| formula | symmetry | system | method | remark | result | measured |
|---|---|---|---|---|---|---|
| VWN$_{2}$ | Imm2, no. 44 | neutral W monovacancy, 32-atom cell, from the pure elements | r2SCAN+SOC | doubtful: it includes the strain energy of another functional's geometry | formation energy -0.15 eV | - |
| ZrGeTe | P4/nmm | - | PBE | - | cell parameter a 3.893 Å; cell parameter along the c axis 8.706 Å | a = 3.867, c = 8.579 Å (tetragonal ZrSiS-type (PbFCl-type), single crystal, 300 K, single-crystal X-ray diffraction) |
| LuReNiAl | F-43m, no. 216 | neutral Al monovacancy, 32-atom cell | PBEsol | - | density of states N(E) averaged over approximately E$_{F}$ ± 0.4 eV 0.909 states/eV per atom | - |
| Ni$_{2}$GeSi (100) surface | Pmn2$_{1}$, no. 31 | 10.2 Å film | PBEsol | - | density of states N(E) averaged over approximately E$_{F}$ ± 0.2 eV 0.397 states/eV per atom | - |